Computed values

We ran DFT-r2SCAN on Bi on the Sb site (BiSb) (next to 4 Ga) in GaAlAsSb (P3m1) (1 in every 9 substituted) and found that its energy of substitution is 0.58 eV.
We ran DFT-HSE06 on Se on the S site (SeS) in a sheet of NbS2H (1 in every 18 substituted) and found that its computed largest gap near EF is 3.201 eV and its computed E_gap (HOMO-LUMO) is 3.201 eV.
We ran Stillinger-Weber (force field) on Cd2HgTe3 (Pmn2_1) and found that its V/N is 33.9 A^3/atom.
We ran vdW-DF2 on HfTaVSi6 (P2) and found that its DOS within ~0.4 eV of EF is 0.296 states/eV per atom.
When Ge3C2 (Imm2) is calculated with r2SCAN+SOC (remark: doubtful: it includes the strain energy of another functional's geometry), the heat of formation is 0.46 eV atom⁻¹.
We ran DFT-r2SCAN on a neutral vacancy on the N sublattice (VN) (site 1 of 5) in Ga3Al3N5P (Pm) (simulation box of 24 atoms) and found that its computed E_gap (HOMO-LUMO) is 0.000 eV.
We ran DFT-PBEsol on L12 Pd3Fe (Pm-3m) and found that its V/N is 14.0 A^3/atom.
When a neutral Sn interstitial in Sn2Pt2S3Se5 (P3m1) (48-atom cell, from the pure elements) is calculated with DFT (LDA) (remark: doubtful: it includes the strain energy of another functional's geometry), the energy of formation is -0.32 eV.
When ErTiSi (P4/nmm) is measured, the ordered moment is 8.4 μB (for Er, 2 K, neutron powder diffraction). When ErTiSi (P4/nmm) is calculated with DFT-r2SCAN, the DOS within ~0.2 eV of EF is 2.041 states/eV per atom, the DOS spin polarization near EF is -79.76 % and the maximum atom-resolved spin moment is 2.675 μB.
We ran optB88-vdW on a (11-20)-oriented surface of BaSrZn2Sn2 (P-3m1) (film thickness 9.2 Å) (remark: doubtful: the cells may differ in a second way, such as a distortion that only some of them made, so their differences needn't come from the stated change) and found that its computed bandgap is 0.00 eV.
We ran DFT-r2SCAN on Re on the Si site (ReSi) (site 1 of 2) in SiO2 (Ibam) (1 in every 12 substituted) (remark: doubtful: two programs disagree under PBEsol) and found that its maximum atom-resolved spin moment is 0.525 μB.
When a (110)-oriented surface of La2AgCu (P4/mmm) (film thickness 5.2 Å) is calculated with DFT-r2SCAN, the computed bandgap is 0.00 eV.